DFT results

Within PBE, Sr2TiNbO6 (space group P4/mmm) is found to have a D(E) averaged from about 0.4 eV below to about 0.4 eV above E_F of 0.217 states/eV per atom.
the monoclinic Ge2 N4 Sn1 (010) surface (space group P21/m) (8.0 Å film) was studied in PBEsol+D3(BJ), where its calculated minimum direct energy gap equals 0.252 eV.
the orthorhombic Ni1 Pt1 Si2 (010) surface (space group Pmc21) (11.5 Å film) was studied in LDA, where its mean nearest-neighbour (NN) spacing equals 2.291 Å, its film thickness (nucleus to nucleus) equals 10.14 Å and its minimum distance between any two atoms equals 2.240 Å.
Within SevenNet-l3i5 (machine-learned potential), hexagonal O2 Si1 (space group P6422) is found to have an atomic volume of 14.0 A^3/atom. As measured, O2 Si1 (P6422) has a volume of 13.23 Å³/atom (diffraction).
Within PBEsol, trigonal Al1 N2 W1 (space group P3m1) is found to have an atomic volume of 11.0 A^3/atom.
Within PBE, the corundum-type Ti2O3 (0001) surface (4.7 Å film) is found to have an electron work function of 3.30 eV. Measurements on Ti2O3 (R-3c) find a work function of 3.9 eV (single crystal, (10-12) face, UHV cleaved).
half-Heusler ScAuSn (space group F-43m) was studied in PBEsol, where its a-axis lattice constant equals 6.419 Å. In experiments on it, a = 6.419 Å (X-ray diffraction).
rock-salt MgO was studied in HSE06@PBE, where its calculated bandgap equals 6.52 eV. In the lab, it shows a band gap of 7.8 eV (magnesia).
Substitutional O on the Ge site in rhombohedral ordered Si0.5Ge0.5 (space group R-3m) (1 in 14) was studied in revPBE (remark: doubtful: it includes the strain energy of another functional's geometry), where its substitutional energy equals -0.81 eV.
the PbFCl-type LaOCl (100) surface (4.1 Å film) was studied in SevenNet-l3i5+D3(BJ) (machine-learned potential), where its surface formation energy equals 0.61 J/m^2.
Within PBEsol, the monoclinic ordered Sc0.6Al0.4N (100) surface (space group C2/m) (13.2 Å film) is found to have a VBM depth below vacuum of 4.05 eV.
the monoclinic ordered GeS0.5Te0.5 (010) surface (space group Cm) (8.1 Å film) was studied in r²SCAN (remark: doubtful: it includes the strain energy of another functional's geometry), where its surface formation energy equals 0.22 J/m^2.